Cs₂NaScCl₆ double perovskite in Fm3̄m by r2SCAN -> volume 29.0 Å³/atom
NaLaZr2O6 in C2/c by r2SCAN -> electron effective mass 0.62 m_e
V3Cr2C2N3 in R3m by r2SCAN -> magnetic moment 0.69 μB/atom
GeSiC₂ in Pmm2 by r2SCAN -> density of states within about 0.2 eV of the Fermi level 0.263 states/eV per atom, mean Fermi velocity 7.669 10⁵ m/s
LaZn₂ in Imma, (010)-plane biaxial strain: -1.5% by PET-MAD-S 1.6 (machine-learned potential) -> volume 21.7 Å³/atom [lab value: unstrained LaZn2 (Imma): volume = 23.00 Å³/atom (diffraction)]
Zr3Nb2Se10 in C2/m by LDA -> density of states within about 0.4 eV of the Fermi level 0.379 states/eV per atom
Ce2CN2O2 in P-3m1 by PBEsol -> density of states within about 0.2 eV of the Fermi level 1.726 states/eV per atom, spin polarisation near the Fermi level 96.59 %, largest spin moment on one atom 0.893 μB
CeAuOS in Cmme by r2SCAN -> formation energy -2.17 eV/atom
Fe2Ni7 in P-62m by r2SCAN -> volume 10.9 Å³/atom
HgZnSe2 in P63mc by PBEsol -> elastic constant C44 17.48 GPa, Poisson's ratio (Hill average) 0.348, longitudinal speed of sound in a polycrystal 3.434 km/s, transverse speed of sound in a polycrystal 1.656 km/s, elastic Debye temperature 188.1 K
Zr₂Fe₃Ni in R3̄m by EAM (force field) (remark: not the ground state) -> bulk modulus 191 GPa
AgBC₄N₄ in P4̄3m, uniaxial ε_[001] = +1.6%, ε_⊥ = 0 by HSE06+BSE -> binding energy of the lowest direct exciton 1.960 eV, energy of the lowest bright exciton 4.337 eV, refractive index at 589 nm with excitons 1.697